Simulation summary

tetragonal B2NP (P-4m2), at 2 GPa | PET-OMAD-S (machine-learned potential) (remark: without LO-TO splitting) | ω_max(Γ) 913 cm-1
tetragonal FePtCu2 (P4mm) | r²SCAN (remark: without LO-TO splitting) | ω_max(Γ) 254 cm-1
Au3Cu (I4/mmm), +1.2% biaxial strain in the (100) plane | r²SCAN (remark: without LO-TO splitting) | ω_max(Γ) 153 cm-1
CaHfO3 (C2/m) | PBEsol (remark: without LO-TO splitting) | ω_max(Γ) 677 cm-1
tetragonal ZrAuAl5 (P4/mmm) | HISS (remark: without LO-TO splitting) | ω_max(Γ) 331 cm-1
Ag2ZnPbS4 (I-4) | PBEsol+D3(BJ) (remark: without LO-TO splitting) | ω_max(Γ) 317 cm-1
monoclinic MgZn3Hg2S5Se (Cm) | r²SCAN (remark: without LO-TO splitting) | ω_max(Γ) 354 cm-1
Ga2SeS (R3m), +1% uniaxial strain along [1-100], other dimensions held | SevenNet-l3i5+D3(BJ) (machine-learned potential) (remark: without LO-TO splitting) | ω_max(Γ) 311 cm-1; vs experiment: unstrained GaSe0.5S0.5 (alloy, layered hexagonal, P63/mmc): highest zone-centre phonon 340 cm⁻¹ (Raman spectroscopy)
tetragonal zinc silicon nitride (I-42d) | HSE06 (remark: without LO-TO splitting) | ω_max(Γ) 903 cm-1
SrTeO4 (R-3m) | N12 (remark: without LO-TO splitting) | ω_max(Γ) 710 cm-1
TiPtGe (P63/mmc) | PET-OMAD-S (machine-learned potential) (remark: without LO-TO splitting) | ω_max(Γ) 247 cm-1
orthorhombic BiMoN3 (Cmcm) | SevenNet-l3i5 (machine-learned potential) (remark: without LO-TO splitting) | ω_max(Γ) 798 cm-1
HfS3 (P21/m), +3% uniaxial strain along [100] | HSE06+D3 (remark: without LO-TO splitting) | ω_max(Γ) 554 cm-1; vs experiment: unstrained HfS3 (ZrSe3 type, P21/m): highest zone-centre phonon 525 cm⁻¹ (Bu mode, S-S pair stretch, infrared transmission)
orthorhombic RaAu2Cl6 (Immm) | PBEsol (remark: without LO-TO splitting) | ω_max(Γ) 340 cm-1
wurtzite MgSe (P63mc) | PBEsol+D3(BJ)+SOC (remark: without LO-TO splitting) | ω_max(Γ) 301 cm-1
tetragonal Li2LaAlO4 (I-42m), +0.8% biaxial strain parallel to (110) | r2SCAN+D3(BJ) (remark: without LO-TO splitting) | ω_max(Γ) 702 cm-1
Na2PtS2 (Cmc21) | PBEsol (remark: without LO-TO splitting) | ω_max(Γ) 355 cm-1
monoclinic Rb2CaThTe4 (P2/m) | MACE-MPA-0 (machine-learned potential) (remark: without LO-TO splitting) | ω_max(Γ) 168 cm-1
tetragonal ordered In0.8Al0.2N (I-4m2) | MACE-MPA-0+D3(BJ) (machine-learned potential) (remark: without LO-TO splitting) | ω_max(Γ) 659 cm-1
trigonal CsScS2O8 (P-3m1), in the unit cell of RbScS2O8 | PBEsol (remark: without LO-TO splitting) | ω_max(Γ) 1249 cm-1
rhombohedral Sc6WO12 (R-3), in the unit cell of Ti6WO12 | MACE-MPA-0 (machine-learned potential) (remark: without LO-TO splitting) | ω_max(Γ) 919 cm-1
orthorhombic TiV2C2 (Immm) | HSE06 (remark: without LO-TO splitting) | ω_max(Γ) 714 cm-1
rhombohedral ordered Sr0.5Ca0.5Te (R3m) | PBEsol (remark: without LO-TO splitting) | ω_max(Γ) 207 cm-1
CaZr2SO8 (Cmmm) | HISS (remark: without LO-TO splitting) | ω_max(Γ) 911 cm-1